| formula | space group | system | functional | remark | result | observed |
|---|---|---|---|---|---|---|
| IrRu3Hf4 | I4/mmm | - | DFT (LDA) | - | N(E) within ~0.2 eV of EF 0.581 states/eV per atom | - |
| ordered Pd3Se0.5S0.5 | Amm2 | - | hybrid DFT (HSE06) | - | N(E) within ~0.4 eV of EF 0.289 states/eV per atom | - |
| Al4Ga3P6As | R3m | neutral Ga antisite on the Al site (Ga_{Al}) (site 3 of 4), pure-element reservoirs, 56-atom supercell | SevenNet-0 (machine-learned potential) | - | energy of formation 0.46 eV | - |
| Be12Pd | I4/mmm | Ag substituting for Pd, 1 in 4 | DFT-PBEsol | - | substitutional energy 2.21 eV | - |
| MnScSi | Pnma | - | MACE-MPA-0 (machine-learned potential) | - | formation energy per atom -0.64 eV atom⁻¹ | - |
| Lu4B3C4 | P2/m | Si substituting for C (site 2 of 2), 1 in 16 | DFT-PBEsol | - | substitutional energy 2.95 eV | - |
| rocksalt ZnO | - | - | SevenNet-l3i5 (machine-learned potential) | - | vL (polycrystal) 6.165 km/s; transverse sound velocity vt of the polycrystalline aggregate 3.011 km/s; Debye temperature derived from elastic moduli 464.2 K | ZnO (P63mc): transverse speed of sound 2.84 km/s (Voigt-Reuss-Hill average of measured elastic constants), Debye temperature 415 K; ZnO (hexagonal, point group 6mm, P63mc): longitudinal speed of sound 6400 m/s (single crystal, extensional mode) |
| ordered Zr0.5Ti0.5Se2 | P2/m | Sb-on-Se substitution (Sb_{Se}) (next to 2 Ti and 1 Zr), 1 in every 16 substituted | rVV10 | - | N(E) within ~0.4 eV of EF 0.364 states/eV per atom | - |
| Ga2Ta3Zr | Fmm2 | - | HISS | - | calculated VBM–CBM gap 0.00 eV | - |
| ZnHg2O3 | Cmc21 | neutral missing O atom (V_{O}) (2-fold site), pure-element reservoirs, 36-atom supercell | DFT-PBEsol | - | energy of formation 1.66 eV | - |
| BiPdMg4 | C2/c | (001) surface, 5.3 Å thin film | hybrid DFT (HSE06) | - | calculated VBM–CBM gap 0.00 eV | - |
| ordered Ta0.5Nb0.5Co | P21/m | (010) surface, 7.8 Å thin film | MACE-MPA-0 (machine-learned potential) | - | E_surf 2.16 J/m² | - |
| Ga2Co3 | P4/mmm | (110) surface, 4.0 Å thin film | PET-OMat-S (machine-learned potential) | - | E_surf 1.51 J/m² | - |
| natisite-type TiNa2GeO5 | - | Sb-on-Ge substitution (Sb_{Ge}), 1 in every 4 substituted | r²SCAN+D3(BJ)-ATM | - | calculated largest spacing between adjacent energy levels near the Fermi level 2.440 eV; calculated gap between the highest occupied and lowest unoccupied levels 0.583 eV | - |
| PtRh2Fe | I-4m2 | (100) surface, 5.7 Å thin film | vdW-DF-C09 | - | N(E) within ~0.2 eV of EF 1.570 states/eV per atom; spin polarization P close to the Fermi level -0.34 %; maximum site-projected spin moment 3.304 μB | - |
| CoIr8 | I4/mmm | - | MACE-MPA-0 (machine-learned potential) | - | elastic modulus C44 247.6 GPa; Poisson's ratio (Hill) 0.270; vL (polycrystal) 5.721 km/s; transverse sound velocity vt of the polycrystalline aggregate 3.213 km/s; Debye temperature derived from elastic moduli 440.6 K | - |
| ZnSc3N | Cmcm | (110) surface, 12.5 Å thin film | DFT-PBEsol | - | N(E) within ~0.2 eV of EF 0.913 states/eV per atom | - |
| Ga2Ca2O5 | Ima2 | C-on-O substitution (C_{O}) (4-fold site), 1 in every 20 substituted | DFT-PBEsol | - | total spin magnetic moment of the cell 2 μB | - |
| Ru2ZrSc | Fm-3m | (110) surface, 9.0 Å thin film | r²SCAN-L | doubtful: it includes the strain energy of another functional's geometry | E_surf 2.18 J/m² | - |
| Pd2YMg | P4/mmm | (110) surface, 9.5 Å thin film | r²SCAN+D3(BJ) | - | E_surf 1.32 J/m² | - |
| Au5Ag2In3 | C2/c | (001) surface, 7.7 Å film | hybrid DFT (HSE06) | - | N(E) within ~0.2 eV of EF 0.309 states/eV per atom | - |
| Zr2S | P-3m1 | - | DFT (r2SCAN) | - | N(E) within ~0.2 eV of EF 0.357 states/eV per atom; mean Fermi velocity ⟨vF⟩ 3.981 10⁵ m/s | - |
| AgGePS | R3m | - | PET-MAD-S 1.6 (machine-learned potential) | - | volume per atom 21.5 Å³/atom | - |
| Cu3AgRu2 | Amm2 | (010) surface, 3.8 Å thin film | HISS | doubtful: it includes the strain energy of another functional's geometry | E_surf 1.58 J/m² | - |